First-principles data

| Compound | Space group | System | experiment | Method | Result |
|---|---|---|---|---|---|
| HgCd3S3Se | P3m1 | - | - | DFT (PBE) | a-axis lattice constant 4.254 Å; unit cell dimension c 13.90 Å; mass density 5.435 g/cm^3; average nearest-neighbor distance 2.592 Å |
| NiPdPtCo | Cmmm | under uniaxial strain of +0.5% in the [001] direction | - | DFT (PBE) | a-axis lattice constant 7.485 Å; unit-cell edge length b 10.67 Å; unit cell dimension c 2.697 Å; mass density 12.92 g/cm^3; average nearest-neighbor distance 2.567 Å; shortest Pd nearest-neighbour distance 2.574 Å |
| Pt₂ZrSe₆ | P3̄m1 | (0001) in-plane biaxial strain of +1.2% | - | rev-vdW-DF2 | a-axis lattice constant 3.805 Å; unit cell dimension c 16.16 Å; mass density 7.829 g/cm^3; average nearest-neighbor distance 2.597 Å; shortest Pt nearest-neighbour distance 2.538 Å; longest Pt–X distance (X = first-shell neighbor) 2.546 Å |
| parascandolaite (potassium magnesium fluoride) | - | - | a = 3.989 Å (cubic perovskite), density = 3.2 g/cm³ | r2SCAN meta-GGA | a-axis lattice constant 3.971 Å; mass density 3.194 g/cm^3; average nearest-neighbor distance 2.150 Å |
| MoSSe | P3m1 | - | MoSSe (P3m1): a = 3.25 Å (film, 1 layer, 13 K, STM height profile) | PBE+D3(BJ) | a-axis lattice constant 3.212 Å; unit cell dimension c 24.82 Å; mass density 6.201 g/cm^3; average nearest-neighbor distance 2.454 Å |
| ordered CGe₀.₅Si₀.₅ | C2/m | P = 3 GPa | - | DFT (PBE) | a-axis lattice constant 9.319 Å; unit-cell edge length b 2.756 Å; unit cell dimension c 6.947 Å; mass density 4.659 g/cm^3; average nearest-neighbor distance 1.777 Å; shortest Ge nearest-neighbour distance 2.076 Å |
| Chevrel-phase Mo₆NaSe₈ | - | - | a = 9.572, c = 11.716 Å (300 K, diffraction) | DFT (PBEsol) | a-axis lattice constant 9.474 Å; unit cell dimension c 11.72 Å; mass density 6.728 g/cm^3; average nearest-neighbor distance 2.536 Å; shortest Se nearest-neighbour distance 2.506 Å; longest Se–X distance (X = first-shell neighbor) 2.747 Å |
| AlWN₂ | P3m1 | (0001) in-plane biaxial strain of +1.5% | - | DFT (PBE) | a-axis lattice constant 3.042 Å; unit cell dimension c 5.754 Å; mass density 8.600 g/cm^3; average nearest-neighbor distance 1.917 Å; shortest Al nearest-neighbour distance 1.865 Å; longest Al–X distance (X = first-shell neighbor) 1.894 Å |
| RuCoSi2 | P4/mmm | at 6 GPa | - | DFT (PBEsol) | a-axis lattice constant 2.853 Å; unit cell dimension c 5.485 Å; mass density 8.037 g/cm^3; average nearest-neighbor distance 2.415 Å; shortest Ru nearest-neighbour distance 2.492 Å; longest Ru–X distance (X = first-shell neighbor) 2.853 Å |
| NiCo₂Fe₃ | Cmmm | (001) in-plane biaxial strain of +2% | - | DFT (PBE) | a-axis lattice constant 3.978 Å; unit-cell edge length b 11.95 Å; unit cell dimension c 2.910 Å; mass density 8.265 g/cm^3; average nearest-neighbor distance 2.457 Å; shortest Fe nearest-neighbour distance 2.449 Å |
| CrFeInO₄ | R3m | - | - | DFT (PBE) | a-axis lattice constant 3.383 Å; unit cell dimension c 25.93 Å; mass density 5.557 g/cm^3; average nearest-neighbor distance 2.011 Å |
| Ga3NPAs | P3m1 | - | - | DFT-LDA | a-axis lattice constant 3.653 Å; unit cell dimension c 9.055 Å; mass density 5.222 g/cm^3; average nearest-neighbor distance 2.161 Å |
| AlBN₂ | R3m | under uniaxial strain of +0.5% in the [0001] direction | - | DFT (PBEsol) | a-axis lattice constant 2.844 Å; unit cell dimension c 14.08 Å; mass density 3.322 g/cm^3; average nearest-neighbor distance 1.645 Å; shortest Al nearest-neighbour distance 1.806 Å; longest Al–X distance (X = first-shell neighbor) 1.888 Å |
| potassium arsenite | Pbcm | (100) in-plane biaxial strain of +1% | KAsO2 (Pbcm): a = 7.151, b = 7.48, c = 5.392 Å (crystal structure determination, on the paper's own axes) | DFT (PBEsol) | a-axis lattice constant 7.131 Å; unit-cell edge length b 7.462 Å; unit cell dimension c 5.472 Å; mass density 3.331 g/cm^3; average nearest-neighbor distance 1.985 Å; shortest As nearest-neighbour distance 1.711 Å |
| YSiGeNbS₈ | I4̄m2 | (001) in-plane biaxial strain of -1% | - | DFT-LDA | a-axis lattice constant 8.171 Å; unit cell dimension c 7.445 Å; mass density 3.602 g/cm^3; average nearest-neighbor distance 2.233 Å; shortest Nb nearest-neighbour distance 2.518 Å; longest Nb–X distance (X = first-shell neighbor) 2.603 Å |
| Mo₂Ti₅C₃N₄ | Cm | - | - | DFT (PBEsol) | a-axis lattice constant 13.10 Å; unit-cell edge length b 3.003 Å; unit cell dimension c 7.395 Å; mass density 6.433 g/cm^3; average nearest-neighbor distance 2.094 Å; lattice parameter β (conventional cell) 111.8 degrees |